DFT results

compound	space group	case	method	volume [Å³/atom]	measured
ScTa2B4	Immm	-	GGA-PBE	10.7	-
TlSrI3	Pnma	-	r²SCAN+rVV10	40.0	-
Cs4Sn3I12	R-3m	-	r²SCAN+rVV10	44.5	-
Zr2Os3Si	P6_3/mmc	non-spin-polarized	GGA-PBE	16.4	-
RbAuSe2	P4/mbm	-	r²SCAN+rVV10	28.9	-
LiMgPd2	Fm-3m	-	GGA-PBE	14.9	-
Y2OsIr3B4	C2	-	GGA-PBE	14.8	-
dolomite-type BaSn(BO3)2	-	-	r²SCAN	12.9	-
RbNbV2O8	Pnma	-	r²SCAN+rVV10	14.9	-
barite-type BaMnO4	-	-	r²SCAN	15.1	volume 15.10 Å³/atom (diffraction)
KF2	I4/mmm	-	PBE0	17.5	-
Ni2MnF6	P312	-	GGA-PBE	11.8	-
LiAg2F4	I4/mcm	-	r²SCAN	13.8	-
Mg2NCl	P4/nmm	-	r²SCAN	16.3	-
zircon-type SmVO4	-	-	GGA-PBE	14.4	volume 13.89 Å³/atom (diffraction)
YHf2TaN4	P63/mmc	-	r²SCAN	11.9	-
AgAuS	Pbcm	-	GGA-PBEsol	21.5	-
NaBa2CuO3	P4/mmm	-	GGA-PBE	19.7	-
Sn	Pmma	-	r²SCAN	37.5	Sn (I41/amd): volume 27.05 Å³/atom (diffraction)
K2IrCl6	Fm-3m	-	r²SCAN+rVV10	24.6	-
Pt2Sn3	P6_3/mmc	-	GGA-PBE	22.3	volume 21.08 Å³/atom (diffraction)
Na2EuS2	P-3m1	-	r²SCAN+rVV10	23.6	-
LuTaCo6B4	P6/mmm	non-spin-polarized	r²SCAN	10.0	-
CdI2-type MgI2	P-3m1	-	HSE06+D3	32.3	volume 34.18 Å³/atom (150 K, diffraction)
TiSCl	I-4m2	-	r²SCAN	20.9	-
YNi2B3	I4/mmm	-	r²SCAN	11.2	-
cubic K2PtBr6	Fm-3m	-	r²SCAN+rVV10	29.7	volume 30.80 Å³/atom (diffraction)
Mg2Hg2SF6	Fd-3m	-	r²SCAN	13.9	-
Li2SrH4	Cmmm	-	r²SCAN	12.6	-
Bi2O2S	C2/m	-	r²SCAN+rVV10	17.5	-
Ba2HfF8	Pnma	-	HSE06	15.1	-
BaCe3N	Pm-3m	-	GGA-PBE	25.4	-